DFT results

formula & symmetry & system & functional & remark & result & experiment \\
\hline
γ-tellurium dioxide(010) slab & #19 & 5.1 Å slab & HSE03 & - & computed bandgap energy 4.03 eV & bulk TeO2 (amorphous): optical gap 3.79 eV (bulk glass) \\
Al2NP & #166 & neutral Al-on-P antisite (AlP), 28-atom supercell, referenced to the pure elements & PBEsol & - & E_form 0.84 eV & - \\
CaCdZn4Ge2 & #166 & neutral Ge vacancy defect (VGe), 32-atom simulation cell & PBE & - & mean radial shift ⟨Δr⟩ of the defect's first neighbours (negative if inward) -0.647 Å; largest displacement of a host atom 0.648 Å & - \\
TaNbO5(010) slab & #8 & 3.8 Å slab & PBEsol & - & electron affinity χ 3.99 eV & - \\
Pb6SeS5 & #12 & - & HSE06 & - & computed bandgap energy 1.00 eV & - \\
PdNiGeSi(110) slab & #25 & 9.4 Å slab & PBE & - & surface energy per unit area 0.64 J/m^2 & - \\
MoS2 & - & P substituting for S in a sheet, 7.14% P & PBEsol & - & ionization potential (IP) 5.92 eV & - \\
PdCoO2 delafossite(11-20) slab & - & 7.0 Å slab & PBE & - & density of states N(E) averaged over approximately EF ± 0.2 eV 0.492 states/eV per atom & - \\
TaMoN & #129 & - & PBE & - & cell parameter a 3.095 Å; c lattice constant 7.839 Å; volumetric mass density 12.87 g/cc; average nearest-neighbour interatomic distance 2.194 Å; shortest interatomic distance 2.185 Å & a = 3.081, c = 7.8 Å (diffraction) \\
In2SbBi(010) slab & #11 & 7.2 Å slab & LDA & doubtful: the cells may differ in a second way, such as a distortion that only some of them made, so their differences needn't come from the stated change & density of states N(E) averaged over approximately EF ± 0.2 eV 0.524 states/eV per atom & - \\
Ta8NbWC10 & P2/m & - & LAK & - & density of states N(E) averaged over approximately EF ± 0.4 eV 0.325 states/eV per atom & - \\
HfCu(110) slab & #221 & 6.8 Å slab & PBEsol & - & density of states N(E) averaged over approximately EF ± 0.2 eV 1.369 states/eV per atom & - \\
ordered PbS0.25Se0.75 & #47 & neutral Se-on-Pb antisite (SePb) (site 3 of 3), 32-atom simulation cell & PBEsol & - & computed HOMO-LUMO energy gap ΔEHL 0.000 eV & - \\
Al4In2WO12 & P1 & - & r²SCAN & - & reciprocal of the direction-averaged inverse hole effective mass 1.565 m_e; excess enthalpy over a mechanical mixture of R-3 Al6WO12 and R-3 In6WO12 40.77 meV atom⁻¹ & - \\
ordered Si0.5Ge0.2Sn0.3 & #8 & - & PBEsol & - & computed bandgap energy 0.00 eV & - \\
Zr2Ta5C7 & #12 & neutral Zr-on-Ta antisite (ZrTa) (site 3 of 3), 28-atom simulation cell & r²SCAN & - & density of states N(E) averaged over approximately EF ± 0.4 eV 0.275 states/eV per atom & - \\
In3Ga2P3Sb2 & #8 & - & PBEsol & - & computed bandgap energy 0.00 eV & - \\
γ-GaSe & R3m & sheet, 2 layers & revPBE+D3(BJ) & - & electron affinity χ 3.81 eV & GaSe (phase not stated): electron affinity 3.35 eV \\
rhombohedral germanium monotelluride(11-20) slab & - & 8.3 Å slab & PBEsol & - & ionization potential (IP) 4.60 eV & - \\
MgCuO2 & Amm2 & - & r²SCAN & - & cell volume per atom 10.8 Å³ per atom & - \\
TiGaSb(100) slab & #43 & 6.6 Å slab & PET-OMat-S (machine-learned potential) & - & surface energy per unit area 1.08 J/m^2 & - \\
BaSnPCl & #160 & two-dimensional crystal, 2-layer stack & LDA & doubtful & electron affinity χ 3.95 eV & - \\
MgZr2O5(001) slab & #63 & 5.2 Å slab & HSE06@PBE & - & electron affinity χ 1.62 eV & - \\
PtTe & - & film with its surfaces parallel to the (10-10) planes, roughly 7 Å in thickness, outermost Te sites occupied by Se & PBE & - & computed bandgap energy 0.00 eV & - \\
InGaO3(11-20) slab & #161 & 5.3 Å slab & PBEsol & - & average nearest-neighbour interatomic distance 1.956 Å; slab thickness between the outermost nuclei 4.338 Å; shortest interatomic distance 1.868 Å & - \\
Ag2Ti2SiGe & #31 & neutral Ti vacancy defect (VTi) (7-fold site), 24-atom simulation cell & PBEsol & - & density of states N(E) averaged over approximately EF ± 0.4 eV 0.659 states/eV per atom & - \\
Ni8SnGeSi6 & Amm2 & - & rSCAN & doubtful: it includes the strain energy of another functional's geometry & ΔEf -0.29 eV per atom & - \\
Sb2Se25 & C2 & middle pair & PBE+D3(BJ) & doubtful: it includes the strain energy of another functional's geometry & E(pair) − E(isolated defects) -0.092 eV & - \\
NaAlO2 & Pna21 & (010) surface, 10.6 Å film & PBE & - & ionization potential (IP) 5.66 eV & - \\
WC-type NbN & P-6m2 & O substituting for N, 1 in 18 & PBE & - & density of states N(E) averaged over approximately EF ± 0.4 eV 0.095 states/eV per atom & - \\
AgPb & Pm-3m & (110) surface, 12.9 Å film & r²SCAN & doubtful: it includes the strain energy of another functional's geometry & surface energy per unit area 0.49 J/m^2 & - \\
Ca4ZnO5 & #87 & - & rigid-ion Morse (force field) & - & cell volume per atom 12.8 Å³ per atom & - \\